DFT results

[PBEsol+DMFT] CuCaBaO3 (100) in No. 12, 6.2 Å film: largest lasting moment of a d shell in the paramagnet = 0.086 μB, largest instantaneous moment of a d shell = 0.733 μB, mass enhancement of the quasiparticles = 1.364
[PET-MAD-S 1.6 (machine-learned potential)] GaZnMg in No. 12: lowest optical phonon at the zone centre (negative if imaginary) = 72.01 cm⁻¹
[r2SCAN] ordered Si0.5Ge0.375Sn0.125 in No. 35, Co on the Si site (Co_Si) (next to 1 Ge, 2 Si and 1 Sn), 1 in 16: net spin moment of the cell = 1 μB, largest spin moment on one atom = 1.079 μB
[HSE06] CaPSe3 in P21/c, (110) surface, 9.0 Å film: theoretical band gap = 1.0 eV
[r2SCAN] ordered Cd0.75Zn0.25S0.5Se0.5 in No. 38 (remark: doubtful: it includes the strain energy of another functional's geometry): formation energy = -0.7 eV/atom
[PBEsol] NiO2 (nickel(IV) oxide), F on the O site (F_O) in a sheet, 1 in 24: substitution energy = -0.6 eV
[PBEsol] Ga6Ti10C in No. 162, Ta on the Ti site (Ta_Ti) (site 1 of 3), 5% Ta: density of states within about 0.4 eV of the Fermi level = 0.886 states/eV per atom
[HSE06] Fe2YGe2 (100) in No. 139, 7.9 Å film: theoretical band gap = 0.0 eV [experiment: bulk Fe2YGe2 (ThCr2Si2 type, I4/mmm): band gap 0 eV (a metal, no gap)]
[HSE06+D3(BJ)] Sb2S2Te in R3m, Ge substituting for Sb (next to 3 S and 3 Te), 1 in 14 (remark: doubtful: the cells may differ in a second way, such as a distortion that only some of them made, so their differences needn't come from the stated change): theoretical widest gap near the Fermi level = 1.017 eV, theoretical gap between filled and empty levels = 0.000 eV
[r2SCAN+D3(BJ)] AlLa6Sb2 in No. 189: formation energy = -0.8 eV/atom
[r2SCAN] Al2GaInBSb5 in No. 8: formation energy = 0.0 eV/atom
[r2SCAN] scheelite-type RbO4I: volume = 19 Å³/atom [experiment: volume 19.04 Å³/atom (diffraction)]
[PBEsol] Cu2ZnGeS2Te2 in Fmm2: volume = 22 Å³/atom
[EV93] Bi2Ag2O2SSe in No. 99, P on the S site (P_S), 1 in 4: largest spin moment on one atom = 0.180 μB
[PBEsol] HfMnF6 (10-10) in No. 148, 6.7 Å film: surface energy = 0.3 J/m2
[r2SCAN+rVV10] AlCuNi2 (100) in No. 139, 3.7 Å film: surface energy = 2.5 J/m2
[PBEsol] Pt4Ta (101) in No. 87, 13.3 Å film: theoretical band gap = 0.0 eV
[HSE06] NbTa4VC6 in No. 156, neutral Nb vacancy (Vac_Nb), 48-atom cell, from the pure elements (remark: doubtful: it includes the strain energy of another functional's geometry): formation energy = 4.6 eV
[PET-OMat-S (machine-learned potential)] ordered Al0.25Sc0.5Ga0.25N in No. 10: volume = 10 Å³/atom
[PBEsol] Hf3Zr4TiN8 in R-3m, S substituting for N (next to 3 Hf and 3 Zr), 1 in 16: substitution energy = 2.9 eV
[PBEsol] GaPu3 (111) in No. 221, 5.1 Å film (remark: not the ground state): density of states within about 0.2 eV of the Fermi level = 4.270 states/eV per atom, spin polarisation near the Fermi level = 80.44 %
[r2SCAN] Fe4TaHf in No. 216, Nb on the Ta site (Nb_Ta), 25% Nb: density of states within about 0.4 eV of the Fermi level = 0.725 states/eV per atom, spin polarisation near the Fermi level = 2.62 %, net spin moment of the cell = 29.02 μB, largest spin moment on one atom = 2.376 μB
[SevenNet-0 (machine-learned potential)] HfTiNbN3 in P3m1: formation energy = -1.5 eV/atom
[rev-vdW-DF2] Nb7BaO9 in No. 123, Zn on the Nb site (Zn_Nb) (site 3 of 3), 1 in 14: density of states within about 0.4 eV of the Fermi level = 0.317 states/eV per atom